Q: What does HSE06 give for Pt2SnGeO2 (Pc) (2 + 2 superlattice)?
A: The mean atomic volume is 14.9 A^3/atom.

Task: estimate the HSEsol result for TiPtSi2 (Cmcm).
Answer: mean atomic volume 14.9 A^3/atom

Task: estimate the PBEsol result for Rh$_{6}$FeIr (#164) (2 + 2 superlattice).
Answer: net magnetization 0.50 μB/atom

Task: estimate the PET-OMat-S (machine-learned potential) result for MgCdY$_{6}$Al$_{4}$ (#123) (1 + 1 superlattice).
Answer: elastic modulus C$_{44}$ 57.47 GPa, ν (Hill average) 0.277, longitudinal acoustic velocity (polycrystalline average) 4.688 km/s, polycrystalline transverse sound velocity 2.602 km/s and θ$_{D}$ from elastic constants 297.0 K

Q: What does PBEsol give for NiCu3 (I4/mmm)?
A: The density of states within about 0.4 eV of the Fermi energy is 0.496 states/eV per atom.

Task: estimate the PBEsol result for TaW (Pm-3m).
Answer: mean atomic volume 16.5 A^3/atom

Task: estimate the rMS-RPBEl result for MnVFeSi (#119) (3 + 3 superlattice).
Answer: density of states within about 0.4 eV of the Fermi energy 0.768 states/eV per atom, near-E$_{F}$ spin polarization -17.29 % and largest on-site spin moment 2.460 μ_B

Task: estimate the PBEsol result for AmOBr (americium(III) oxybromide) (#129).
Answer: mass per unit volume 9.270 g/cm3, average nearest-neighbor distance ⟨d$_{NN}$⟩ 2.575 Å, lattice parameter a 3.881 Å, lattice constant c 8.064 Å and average distance between Br and its 13 nearest neighbours 3.458 Å
Experiment gives it a = 3.982, c = 7.644 Å (diffraction).

Task: estimate the PBEsol result for a sheet of HfSSe (two layers, parallel, Se over Hf) (remark: doubtful).
Answer: ionization energy 5.91 eV

Q: What does r2SCAN give for BaPtRuGe$_{2}$ (#119)?
A: The density of states within about 0.4 eV of the Fermi energy is 0.301 states/eV per atom.

Q: What does PET-MAD-S 1.6 (machine-learned potential) give for Ca$_{2}$AgMg (#11)?
A: The modulus of rigidity (Hill average) is 12.78 GPa, the Young's modulus (Voigt–Reuss–Hill average) is 33.61 GPa, the highest Gamma-point phonon wavenumber of the calculated cell is 224.9 1/cm, the ν (Hill average) is 0.315, the longitudinal acoustic velocity (polycrystalline average) is 3.947 km/s and the polycrystalline transverse sound velocity is 2.053 km/s.

Q: What does MGGAC give for CoNi$_{3}$S$_{4}$ (#215)?
A: The density of states within about 0.4 eV of the Fermi energy is 0.599 states/eV per atom, the near-E$_{F}$ spin polarization is 41.82 % and the largest on-site spin moment is 1.699 μ_B.

Q: What does BEEF-vdW give for ScInTeSe (#6) (1 + 1 superlattice) (remark: doubtful: it includes the strain energy of another functional's geometry)?
A: The formation enthalpy is -0.79 eV/atom.

Task: estimate the r2SCAN+rVV10 result for Mo2RhCo (I4/mmm).
Answer: formation enthalpy 0.01 eV/atom

Task: estimate the PBEsol result for RbKH2S2O6 (P-1) (2 + 2 superlattice).
Answer: mean atomic volume 14.2 A^3/atom

Task: estimate the MACE-MPA-0 (machine-learned potential) result for Hf$_{4}$WRu (#123).
Answer: formation enthalpy -0.18 eV/atom

Task: estimate the v2-sregTM result for Fe2Pt3Ni (P4/mmm).
Answer: density of states within about 0.4 eV of the Fermi energy 0.945 states/eV per atom, near-E$_{F}$ spin polarization -44.25 % and largest on-site spin moment 3.027 μ_B

Q: What does PET-OMat-S (machine-learned potential) give for Ti$_{6}$NiPt (#210) (2 + 2 superlattice)?
A: The mean atomic volume is 15.5 A^3/atom.

Q: What does PBEsol give for Hf$_{2}$Ga (#140)?
A: The density of states within about 0.4 eV of the Fermi energy is 1.023 states/eV per atom.

Q: What does r2SCAN give for Cr$_{2}$HfZrTa$_{2}$C$_{6}$ (#25) (1 + 1 superlattice) (remark: doubtful: it includes the strain energy of another functional's geometry)?
A: The formation enthalpy is -0.55 eV/atom.

Task: estimate the PBEsol result for MoWPt$_{4}$Co$_{2}$ (#38) (1 + 1 superlattice).
Answer: net magnetization 0.14 μB/atom

Q: What does BEEF-vdW give for CoGaGe (#62)?
A: The density of states within about 0.4 eV of the Fermi energy is 0.625 states/eV per atom.

Task: estimate the PET-OMat-S (machine-learned potential) result for A15 trimolybdenum silicide (#223).
Answer: mean atomic volume 14.7 A^3/atom
In the lab, it shows a volume of 14.64 Å³/atom (diffraction).

Task: estimate the SCAN result for TiCo$_{2}$AsP (#156) (1 + 1 superlattice) (remark: doubtful: the average over energy may be far from the value at the Fermi level itself, and can even change the other way).
Answer: density of states within about 0.4 eV of the Fermi energy 0.733 states/eV per atom